DFT results

Crystal & Space group & Case & Theory & Remark & Result & observed \\
\hline
Fe5Co4Ni & P4/m & - & HSEsol & - & calculated Eg 0.0 eV & - \\
Zr2CoGe2 & C2/m & Hf substitutional on Zr (15-fold site), 25% Hf substitution & r²SCAN & - & DOS near EF (about ±0.4 eV) 0.614 states/eV per atom & - \\
TaNbPd10Ag4 & Cmmm & - & MGGAC & - & DOS near EF (about ±0.4 eV) 0.434 states/eV per atom & - \\
ScIrCoIn & F-43m & neutral Sc-on-In antisite, supercell of 32 atoms & r²SCAN & doubtful & DOS near EF (about ±0.4 eV) 0.369 states/eV per atom & - \\
Al4Zr3O12 & R-3 & - & r²SCAN & doubtful & directionally averaged hole effective mass (harmonic mean) 1.425 m0 & - \\
KNiRhCl6 & P312 & - & HSE06 & - & calculated width of the largest electronic gap close to EF 3.555 eV; calculated electronic gap between occupied and empty levels 3.555 eV; highest spin moment of any atom 1.662 Bohr magnetons & - \\
KZnP & P63/mmc & Ge substituting for P, 1 in 8 & HSE06 & doubtful & calculated width of the largest electronic gap close to EF 1.004 eV; net spin magnetic moment per cell 0.000 Bohr magnetons; highest spin moment of any atom 0.000 Bohr magnetons & - \\
Sc2Zn & I4/mmm & - & PBEsol & - & volume per atom 20 Å^3/atom & - \\
γ-GaSe & - & Ru substitutional on Se (site 2 of 2), substituted fraction x = 1/14 & r²SCAN & - & net spin magnetic moment per cell 2 Bohr magnetons; highest spin moment of any atom 1.686 Bohr magnetons & - \\
wurtzite-stannite MgCu2SiS4 & - & Ir substitutional on Mg, substituted fraction x = 1/4 & HSE06 & - & lattice constant a 7.651 Å; unit-cell parameter b 6.348 Å; c lattice constant 6.165 Å; doped-site bond distance d_avg, averaged over the 4 nearest neighbours 2.348 Å; lattice volume change on a per-atom basis -1.361 % & - \\
AgIn2Te3I(010) surface & Cm & slab thickness = 8.9 Å & HSE06 & doubtful: it includes the strain energy of another functional's geometry & specific surface energy 0.3 J m-2 & - \\
monoclinic Lu2O3 & C2/m & (100) surface, 4.5 Å film & r2SCAN+D3(BJ)-ATM & - & electron affinity χ 2.1 eV & Lu2O3 (Ia-3): electron affinity = 2 eV \\
ScHfTaO6 & P42nm & (100) surface, 4.8 Å film & r2SCAN+D3(BJ)-ATM & - & VBM depth below vacuum 8.0 eV & - \\
TaNbMoP3 & Cm & neutral P vacancy (next to 2 Mo, 1 Nb and 3 Ta), 36-atom cell, from the pure elements & PET-MAD-S 1.6 (machine-learned potential) & - & ΔEf 3.5 eV & - \\
Ba2Se3S & P1 & N substituting for S, 16.7% N & r²SCAN & - & net spin magnetic moment per cell 1 Bohr magnetons; highest spin moment of any atom 0.573 Bohr magnetons & - \\
LaZn2In & - & film, in (001) orientation,, roughly 8 angstroms thick, using the ordered phase's crystallographic axes, outermost indium atoms replaced by tin & HSE06 & - & work function φ 3.3 eV & - \\
2H delafossite AgAlO2 & - & Co substitutional on Ag, substituted fraction x = 1/8 & HSE06 & doubtful: the run may have ended in a false, metastable or unconverged electronic or spin state & calculated width of the largest electronic gap close to EF 0.751 eV; calculated electronic gap between occupied and empty levels 0.338 eV & undoped AgAlO2 (Pna21): band gap = 2.95 eV (powder) \\
ScBiO3(100) surface & Pnma & slab thickness = 8.8 Å & r2SCAN+D3(BJ) & - & VBM depth below vacuum 5.7 eV & - \\
Sc5Bi3S & P63/mcm & - & MACE-MPA-0 (machine-learned potential) & - & formation energy -0.9 eV atom⁻¹ & - \\
Mg2MnNi3 & P63/mmc & (10-10) surface, 4.2 Å film & PBEsol+SOC & - & specific surface energy 1.7 J m-2 & - \\
Mg2Rh5B2Ge & P4/mbm & - & HISS & - & DOS near EF (about ±0.4 eV) 0.129 states/eV per atom & - \\
SnGe3SeSTe2 & Pm & - & GW (G0W0@PBEsol) & doubtful: the k-points may have missed a band edge, or a crossing of bands & calculated Eg 0.3 eV & - \\
Cd2HgSSe2 & I-4m2 & - & PET-MAD-S 1.6 (machine-learned potential) & - & incompressibility 52 GPa & - \\
SbP & P-1 & sheet, 4 layers & HSE06+D3(BJ) & - & calculated Eg 0.0 eV & - \\
PdNi4S8 & F-43m & - & PBEsol & - & volume per atom 16 Å^3/atom & - \\
FePd2Au & P4/mmm & Ru substitutional on Fe, substituted fraction x = 1/8 & LDA & - & DOS near EF (about ±0.4 eV) 0.767 states/eV per atom; spin polarisation in the vicinity of the Fermi level -35.14 %; net spin magnetic moment per cell 25.52 Bohr magnetons; highest spin moment of any atom 3.060 Bohr magnetons & - \\
Sn4GeSi7 & Cm & neutral Sn vacancy (site 4 of 4), 36-atom cell & LDA & - & DOS near EF (about ±0.4 eV) 0.133 states/eV per atom & - \\
Mg3Y4Bi(10-10) surface & R-3m & slab thickness = 7.7 Å & r2SCAN+SOC & - & work function φ 3.2 eV & - \\
V3Fe2 & P4/mmm & (101) surface, 11.2 Å film & r²SCAN & doubtful & nearest-neighbor distance averaged over all atoms 2.494 Å; geometric slab thickness excluding atomic radii 10.79 Å; shortest interatomic distance d_min 2.382 Å & - \\
Hf2NbVN4(010) surface & Cm & slab thickness = 4.7 Å & r2SCAN+rVV10 & - & work function φ 3.6 eV & - \\
Mg2TaPt3 & P4/mmm & - & r²SCAN & - & formation energy -0.8 eV atom⁻¹ & - \\
Ge & I4/mmm & - & LDA & - & highest Γ-point phonon frequency of the simulation cell 299.2 cm^-1 & - \\